First-principles data

formula, space group, case, functional, remark, result, observed
Hf2GaBi3, P-4m2, "neutral O interstitial, 24-atom cell, from the pure elements", HSE, doubtful: it includes the strain energy of another functional's geometry, defect formation enthalpy ΔHf -2.84 eV, -
Rb₂SiS₃, "C2/m, monoclinic", "point defect Se_{S} (site 1 of 3), 16.7% Se doping", HSE, -, calculated largest energy gap near the Fermi level 3.628 eV; calculated electronic gap between occupied and empty levels 3.628 eV, -
AuRhIrLa₂, "Pm, monoclinic", -, r²SCAN, -, average volume per atom 23.3 Å3/atom, -
Ag₂Au₆Ca₃Sr, "F222, orthorhombic", -, PET-OMat-S (machine-learned potential), doubtful: the cell and its end members may not have kept one structure, Sr₂Au₃Ag–Ca₂Au₃Ag mixing energy (Fmmm endmembers as reference) 5.436 meV per atom, -
Zn₂HgMgTe₄, "P3m1, trigonal", -, HSE, -, calculated largest energy gap near the Fermi level 1.307 eV; calculated electronic gap between occupied and empty levels 1.307 eV, -
α-V2O5, Pmmn, "Mn substituting for V, 1 in 8", DD-r²SCANH, doubtful, calculated largest energy gap near the Fermi level 3.598 eV, "undoped V2O5 (Pmmn): band gap = 2.06 eV (powder, diffuse reflectance)"
TaMo6, R-3, "(11-20) surface, 17.6 Å film", r²SCAN+SOC, -, N(E) within ~0.2 eV of EF 0.674 states/eV per atom, -
Zr₄Hf₂Si₃, "Amm2, orthorhombic", -, r²SCAN, -, bulk modulus B0 136 GPa, -
NiZr₂S₄, "Cm, monoclinic", "(010)-oriented surface, 3.6 Å thick", GGA-PBEsol, -, ionization potential 5.33 eV, -
VTi₂ZrN₄, "F222, orthorhombic", "neutral point defect Va_{Ti} (site 2 of 2), 32-atom supercell", r²SCAN, -, N(E) within ~0.4 eV of EF 0.318 states/eV per atom; spin polarization near EF 5.72 %; net magnetic moment of the simulation cell (spin only) 0.891 Bohr magnetons; maximum spin magnetic moment on a single atom 1.751 Bohr magnetons, -
AgCuIn2Bi2, F222, -, LDA, doubtful: it includes the strain energy of another functional's geometry, E_form 0.11 eV per atom, -
FeAl, Pm-3m, -, GGA-PBEsol, -, cell length a 2.845 angstrom, "a = 2.9 Å (B2, κ2 phase in aluminium bronze)"
La₄BBrCl₄, "C2/m, monoclinic", -, PET-MAD-S 1.6 (machine-learned potential), -, lowest zone-center optical phonon frequency (negative if imaginary) 29.74 cm^-1, -
Nb, "Cccm, orthorhombic", "(001)-oriented surface, 14.4 Å thick", r²SCAN, -, N(E) within ~0.2 eV of EF 1.097 states/eV per atom, -
PbMnSc, "P4/nmm, tetragonal", -, r²SCAN+rVV10, -, average volume per atom 21.6 Å3/atom, -
Rh₆Mg₂C, "Fm3̄m, cubic", "point defect B_{C}, 1-in-4 replacement", HSE, -, energy of substitution -0.84 eV, -
BaSrPdAg, C2, -, vdW-DF, -, N(E) within ~0.4 eV of EF 0.503 states/eV per atom, -
Pd₁₃W₃, "Amm2, orthorhombic", "point defect Hf_{W} (next to 11 Pd and 1 W), 1-in-6 replacement", r²SCAN, -, N(E) within ~0.4 eV of EF 0.681 states/eV per atom, -
Ga₅In₂Sb₇, "Cm, monoclinic", "point defect As_{Sb} (site 3 of 7), 1-in-21 replacement", LDA, -, calculated electronic gap between occupied and empty levels 0.000 eV, -
SnFrTe₃, "P1̄, triclinic", "(001)-oriented surface, 7.1 Å thick", GGA-PBEsol, -, ionization potential 3.63 eV, -
La2Pd2In, P4/mbm, "(100) surface, 3.9 Å film", HSE, doubtful, N(E) within ~0.2 eV of EF 0.570 states/eV per atom, -
VCr2Co5, I4/mmm, -, SevenNet-0 (machine-learned potential), -, bulk modulus B0 175 GPa, -
Zn₅NiTi₂, "I4/mmm, tetragonal", "(100)-oriented surface, 3.8 Å thick", HSE, doubtful, electron work function 3.88 eV, -
Bi₂ZrHf₃P₂, "P3m1, trigonal", "(112̄0)-oriented surface, 9.5 Å thick", HSE, doubtful: it includes the strain energy of another functional's geometry, specific surface energy 1.53 J/m², -